We ran HSE06 on rhombohedral (HXe)(CN) in No. 160 and found that its calculated E$_{gap}$ is 4.94 eV.
When trigonal bismuth triselenide in No. 164 is calculated with HSE06+D3 (remark: without spin-orbit coupling), the calculated E$_{gap}$ is 0.76 eV. As measured, Bi2Se3 (tetradymite, R-3m) has a band gap of 0.27 eV (298 K).
We ran vdW-DF-cx on orthorhombic YSiF in No. 63 and found that its calculated E$_{gap}$ is 0.00 eV.
We ran HSE06 on orthorhombic calcium platinum oxide Ca$_{2}$PtO$_{4}$ in No. 61 and found that its calculated E$_{gap}$ is 2.41 eV.
We ran DD-r²SCANH on orthorhombic calcium pyrovanadate in No. 46 and found that its calculated E$_{gap}$ is 3.61 eV. In the lab, Ca2V2O7 (P-1) shows a band gap of 2.67 eV (powder, UV-visible absorption edge).
When Ag2Cu4Ta2TeSe7 in Cm is calculated with HSE06, the calculated E$_{gap}$ is 2.17 eV.
We ran r²SCANh on cubic sodium arsenide in No. 225 and found that its calculated E$_{gap}$ is 1.25 eV.
We ran HSE06 on Ag2BeSiS4 in I-4 and found that its calculated E$_{gap}$ is 3.38 eV.
When monoclinic silver scandium vanadium telluride AgScV$_{2}$Te$_{4}$ in No. 10 is calculated with r2SCAN, the calculated E$_{gap}$ is 0.50 eV.
When Ag2InBO4 in I-4 is calculated with HSE06, the calculated E$_{gap}$ is 1.40 eV.
We ran GW (G0W0@r²SCAN) on Ti2PoO6 in Pbcn (start: r²SCAN) and found that its calculated E$_{gap}$ is 4.04 eV.
When HgCd3As2Br2 in P2/m is calculated with HSE06, the calculated E$_{gap}$ is 1.47 eV.
We ran r2SCAN on monoclinic Sc$_{4}$Ca$_{2}$SiS$_{5}$ in No. 10 and found that its calculated E$_{gap}$ is 0.00 eV.
We ran HSE06 on SrAl2O4 in C2 and found that its calculated E$_{gap}$ is 5.90 eV. As measured, SrAl2O4 (P21) has an optical gap of 6.5 eV (onset of fundamental absorption in VUV spectra).
We ran HSE06 on tetragonal gallium antimonate in No. 109 and found that its calculated E$_{gap}$ is 2.84 eV.
When CdZnSn2Sb4 in I-4 is calculated with HSE06, the calculated E$_{gap}$ is 0.36 eV.
We ran HSE06 on hexagonal potassium hydride in No. 194 and found that its calculated E$_{gap}$ is 4.48 eV.
We ran HSE06 on triclinic strontium molybdenum oxide SrMo$_{2}$O$_{4}$ in No. 2 and found that its calculated E$_{gap}$ is 1.67 eV.
When rhombohedral Mo$_{4}$RhCr$_{3}$Cu$_{6}$O$_{24}$ in No. 148 is calculated with r2SCAN, the calculated E$_{gap}$ is 0.44 eV.
We ran HSE06 on triclinic AlInCu$_{2}$Se$_{3}$S in No. 1 and found that its calculated E$_{gap}$ is 1.60 eV.
When tetragonal La-Rh compound La$_{5}$Rh$_{3}$ in No. 130 is calculated with r2SCAN, the calculated E$_{gap}$ is 0.00 eV.
When cubic scandium gallium phosphide ScGa$_{7}$P$_{8}$ in No. 216 is calculated with r²SCANh, the calculated E$_{gap}$ is 2.20 eV.
We ran HSE06 on tetragonal platinum thorium sulfide Pt$_{2}$ThS$_{4}$ in No. 88 and found that its calculated E$_{gap}$ is 2.03 eV.
When Ca2SiSe4 in Pnma is calculated with HSEsol, the calculated E$_{gap}$ is 3.41 eV.